Simulation summary

v2-sregTM run on Fe3Pt2Co3 (R-3m, no. 166) finished: electronic DOS in a window of about ±0.2 eV centered on the Fermi energy = 0.845 states/eV per atom, spin polarisation near the Fermi level = -65.71 %, largest on-site spin moment = 2.929 Bohr magnetons
mBEEF run on TiTaFeCo (F-43m), -3% biaxial strain in the (001) plane, other dimensions held finished: electronic DOS in a window of about ±0.2 eV centered on the Fermi energy = 0.625 states/eV per atom, average electron speed at the Fermi level = 3.687 10⁵ m/s, spin polarisation near the Fermi level = 54.94 %, largest on-site spin moment = 1.322 Bohr magnetons, total energy per atom referenced to zero strain = 38.62 meV/atom, avg. in-plane stress (+ = tension) = -15.07 GPa
r²SCAN run on NiCo2Fe5 (I4/mmm, no. 139), +1% biaxial strain in the (001) plane finished: electronic DOS in a window of about ±0.2 eV centered on the Fermi energy = 0.581 states/eV per atom, spin polarisation near the Fermi level = -55.42 %, largest on-site spin moment = 3.004 Bohr magnetons, total energy per atom referenced to zero strain = 1.621 meV/atom, avg. in-plane stress (+ = tension) = 2.650 GPa
r²SCAN run on Ni2RuTiSi5 (P3m1, no. 156) finished: electronic DOS in a window of about ±0.2 eV centered on the Fermi energy = 0.283 states/eV per atom
GGA-PBEsol run on Ag3Mg5 (Cmmm, no. 65) finished: electronic DOS in a window of about ±0.2 eV centered on the Fermi energy = 0.285 states/eV per atom
LDA run on Sc2Y6O (Fm-3m, no. 225) finished: electronic DOS in a window of about ±0.2 eV centered on the Fermi energy = 1.329 states/eV per atom
OFR2 run on Al7Ti (Fm-3m, no. 225), +2% biaxial strain in the (001) plane finished: electronic DOS in a window of about ±0.2 eV centered on the Fermi energy = 0.639 states/eV per atom, total energy per atom referenced to zero strain = 5.673 meV/atom, avg. in-plane stress (+ = tension) = 2.867 GPa
LDA run on AuSrAs (P-6m2, no. 187), -2.4% biaxial strain in the (0001) plane finished: electronic DOS in a window of about ±0.2 eV centered on the Fermi energy = 0.301 states/eV per atom, average electron speed at the Fermi level = 4.266 10⁵ m/s, total energy per atom referenced to zero strain = 19.90 meV/atom, avg. in-plane stress (+ = tension) = -5.771 GPa
rev-vdW-DF2 run on TiPtSe2Te2 (P3m1), +3% uniaxial strain along [1-100], other dimensions held finished: electronic DOS in a window of about ±0.2 eV centered on the Fermi energy = 0.505 states/eV per atom, total energy per atom referenced to zero strain = 6.970 meV/atom, applied uniaxial stress (σ > 0 for tension) = 3.020 GPa
PBEsol+SOC run on B35 iron monogermanide finished: electronic DOS in a window of about ±0.2 eV centered on the Fermi energy = 0.808 states/eV per atom, largest on-site spin moment = 1.344 Bohr magnetons, largest single-atom μ_orb (magnitude) = 0.044 Bohr magnetons; vs observed: ordered moment = 1.7 μB (for Fe, roughly)
MS-B86bl run on Mo3Ta4 (I4/mmm, no. 139) finished: electronic DOS in a window of about ±0.2 eV centered on the Fermi energy = 0.833 states/eV per atom
r²SCAN run on Ta2V3W (R-3m), +1% biaxial strain in the (11-20) plane (remark: doubtful: the average over energy may be far from the value at the Fermi level itself, and can even change the other way) finished: electronic DOS in a window of about ±0.2 eV centered on the Fermi energy = 0.503 states/eV per atom
GGA-PBEsol run on In3Ag2Ni (P3m1, no. 156) finished: electronic DOS in a window of about ±0.2 eV centered on the Fermi energy = 0.403 states/eV per atom
HSE run on CoPd2ZrSi4 (Pm, no. 6) finished: electronic DOS in a window of about ±0.2 eV centered on the Fermi energy = 0.233 states/eV per atom
rev-vdW-DF2 run on 6R-tantalum disulphide (R3m, no. 160), -4.5% biaxial strain in the (0001) plane finished: electronic DOS in a window of about ±0.2 eV centered on the Fermi energy = 0.542 states/eV per atom, total energy per atom referenced to zero strain = 64.00 meV/atom, avg. in-plane stress (+ = tension) = -12.38 GPa
N12-SX run on Al2InN2Sb (P3m1, no. 156) finished: electronic DOS in a window of about ±0.2 eV centered on the Fermi energy = 0.146 states/eV per atom
r²SCAN run on Rh6Sc2B (Fm-3m, no. 225) finished: electronic DOS in a window of about ±0.2 eV centered on the Fermi energy = 0.604 states/eV per atom
LDA run on ZnCoPtTa (F-43m, no. 216) (remark: not the ground state) finished: electronic DOS in a window of about ±0.2 eV centered on the Fermi energy = 0.978 states/eV per atom, average electron speed at the Fermi level = 2.655 10⁵ m/s, spin polarisation near the Fermi level = -18.29 %, largest on-site spin moment = 0.534 Bohr magnetons
rev-vdW-DF2 run on Co4AgRu5 (P4/mmm), on the lattice of Co4AgAl5 finished: electronic DOS in a window of about ±0.2 eV centered on the Fermi energy = 1.503 states/eV per atom, spin polarisation near the Fermi level = -42.98 %, largest on-site spin moment = 1.180 Bohr magnetons
SCAN run on dinickel boride (I4/mcm, no. 140), +6.75% shear strain between [001] and [100] finished: electronic DOS in a window of about ±0.2 eV centered on the Fermi energy = 0.572 states/eV per atom
GGA-PBEsol run on TiVSi4 (F222, no. 22), -1.5% biaxial strain in the (001) plane finished: electronic DOS in a window of about ±0.2 eV centered on the Fermi energy = 0.337 states/eV per atom, total energy per atom referenced to zero strain = 7.323 meV/atom, avg. in-plane stress (+ = tension) = -6.178 GPa
GGA-PBEsol run on NdPt2Zn3 (P6/mmm) (remark: doubtful) finished: electronic DOS in a window of about ±0.2 eV centered on the Fermi energy = 1.368 states/eV per atom, spin polarisation near the Fermi level = 67.24 %
WC run on TiK2N2 (P-3m1, no. 164) finished: electronic DOS in a window of about ±0.2 eV centered on the Fermi energy = 0.450 states/eV per atom
LDA run on CaIrO3 (P6322), at 2 GPa finished: electronic DOS in a window of about ±0.2 eV centered on the Fermi energy = 0.526 states/eV per atom
LDA run on Cu4KS3 (P4/mmm, no. 123), +2% biaxial strain in the (001) plane finished: electronic DOS in a window of about ±0.2 eV centered on the Fermi energy = 0.502 states/eV per atom
r2SCAN+rVV10 run on Fe3WSi2 (P4/mmm, no. 123) finished: electronic DOS in a window of about ±0.2 eV centered on the Fermi energy = 0.404 states/eV per atom
GGA-PBEsol run on PtCuSc3 (P2/m, no. 10) finished: electronic DOS in a window of about ±0.2 eV centered on the Fermi energy = 0.921 states/eV per atom
r²SCAN run on MnPdCo3Ni3 (Amm2) finished: electronic DOS in a window of about ±0.2 eV centered on the Fermi energy = 0.748 states/eV per atom, spin polarisation near the Fermi level = -62.12 %, largest on-site spin moment = 3.490 Bohr magnetons
r²SCAN run on BiSc3Te2 (Immm, no. 71) finished: electronic DOS in a window of about ±0.2 eV centered on the Fermi energy = 0.647 states/eV per atom
optPBE-vdW run on Mn2HfP2 (I4/mmm, no. 139) finished: electronic DOS in a window of about ±0.2 eV centered on the Fermi energy = 0.714 states/eV per atom
HISS+SOC run on AlNb2V3 (P4/mmm, no. 123) finished: electronic DOS in a window of about ±0.2 eV centered on the Fermi energy = 0.713 states/eV per atom
LDA run on MnCo7 (Fm-3m), at 9 GPa finished: electronic DOS in a window of about ±0.2 eV centered on the Fermi energy = 1.783 states/eV per atom, spin polarisation near the Fermi level = 11.74 %, largest on-site spin moment = 1.466 Bohr magnetons